Compound, Symmetry, Case, experimental value, Method, Remark, Result
trigonal ordered Mg0.25Zn0.75O, "P3m1, no. 156", [0001] axis strained uniaxially by +1.5%, "Mg0.25Zn0.75O (alloy, P63mc): band gap = 3.83 eV (film, optical absorption)", PBEsol0, -, computed band gap 3.50 eV
SnSe (tin(II) selenide), -, atomically thin sheet, -, SCAN, -, ionization potential (IP) 4.23 eV
monoclinic Cl2 Sb2 Sc1 Ta1, "P2/m, no. 10", under 4 GPa, -, PBE+D3(BJ), -, density of states within about 0.2 eV of the Fermi energy 0.492 states/eV per atom
orthorhombic Ge1 Hf3 O8, "Immm, no. 71", -, -, DFT-PBEsol, -, volumetric mass density 8.643 g/cm³; avg. NN distance rNN 1.981 Å; unit-cell parameter a 6.292 Å; b-axis lattice constant 6.703 Å; cell parameter along the c axis 6.707 Å; average nearest-neighbor distance at the 6-coordinate Hf site 2.081 Å
hexagonal Bi1 Te4 V1, "P-6m2, no. 187", -, -, DFT (LDA), -, density of states within about 0.2 eV of the Fermi energy 0.621 states/eV per atom; spin polarization around the Fermi energy -26.03 %; maximum spin magnetic moment on a single atom 0.989 μB
In2BSb3, P-3m1, -, -, PET-OMat-S (machine-learned potential), -, Hill-averaged shear modulus GH 11.20 GPa; Young's modulus (Voigt–Reuss–Hill average) 30.74 GPa; elastic modulus C11 75.18 GPa; elastic modulus C12 39.46 GPa; elastic modulus C13 26.76 GPa; elastic modulus C33 44.24 GPa
orthorhombic ordered Cd0.5Zn0.5F2, "Cmmm, no. 65", -, -, PET-MAD-S 1.6 (machine-learned potential), -, formation energy -2.53 eV atom⁻¹
monoclinic Ag2PbO2 (silver plumbite), "C2/c, no. 15", [100] axis strained uniaxially by -1%, -, DFT-PBE, -, longest Pb bond length in the first coordination shell 2.487 Å; average strain perpendicular to the loading direction 0.389 %
cubic Cu1 Ni2 Sn1, "F-43m, no. 216", under 4.5 GPa, Cu1 Ni2 Sn1 (Fm-3m) at ambient pressure: volume = 13.05 Å³/atom (diffraction), DFT-PBEsol, -, mean atomic volume 12.6 Å³/atom
rock-salt vanadium mononitride, "Fm-3m, no. 225", -, -, DFT (LDA), -, density of states within about 0.2 eV of the Fermi energy 0.826 states/eV per atom
cubic Cd1 Cu1, "Pm-3m, no. 221", "biaxial ε∥ = +0.5%, (001) plane", -, DFT-PBEsol, -, lowest zone-centre optic mode frequency (negative when imaginary) 165.6 1/cm
Hf2ZrS6, C2/m, +0.5% biaxial strain in the (001) plane, -, DFT (LDA), -, hole conductivity effective mass (directional harmonic mean) 0.616 m_e
rock-salt zirconium monocarbide, -, -, "zone-centre TO phonon = 13 THz (zone-centre optical mode, TO and LO not distinguished)", DFT-PBE, without LO-TO splitting, highest phonon wavenumber at q = 0 (without LO–TO splitting) 416 1/cm
tetragonal Re2 Ta1, "I4/mmm, no. 139", -, -, DFT-PBEsol, without LO-TO splitting, highest phonon wavenumber at q = 0 (without LO–TO splitting) 200 1/cm
trigonal As1 Ga2 N1, "P3m1, no. 156", "(10-10)-plane biaxial strain: +1%, cell clamped out of plane", -, PBE+D3, -, density of states within about 0.2 eV of the Fermi energy 0.151 states/eV per atom; mean Fermi velocity ⟨vF⟩ 3.879 10⁵ m/s; strain energy 2.341 meV atom⁻¹; half-trace of the in-plane stress tensor (compression negative) 2.059 GPa
Ba3Ni4Sn8, C2/m, -, -, DFT-PBE, -, maximum spin magnetic moment on a single atom 0.000 μB